Experimentally, CoSi2 (Fm-3m) at ambient pressure has a volume of 12.87 Å³/atom (diffraction).
Task: estimate the MACE-MPA-0 (machine-learned potential) result for fluorite-type cobalt disilicide [Fm3̄m, No. 225] (pressure: 10 GPa).
Answer: volume 12.4 Å³/atom

Task: estimate the DFT (PBEsol) result for C (carbon) [Fd3̄m, No. 227] (+2% biaxial strain in (001), no Poisson relaxation).
Answer: mean distance to the nearest neighbour 1.561 Å, shortest distance from C to its first shell of neighbours 1.561 Å and longest distance from C to its first shell of neighbours 1.561 Å

Experimentally, Li2CN2 (I4/mmm) has a volume of 11.78 Å³/atom (diffraction).
Q: What does r2SCAN meta-GGA give for Li₂CN₂ (lithium carbodiimide) [I4/mmm, No. 139]?
A: The volume is 11.6 Å³/atom.

Task: estimate the MEAM (force field) result for PtCu3 [Pm-3m] (-0.75% biaxial strain in the (111) plane).
Answer: volume 12.6 Å³/atom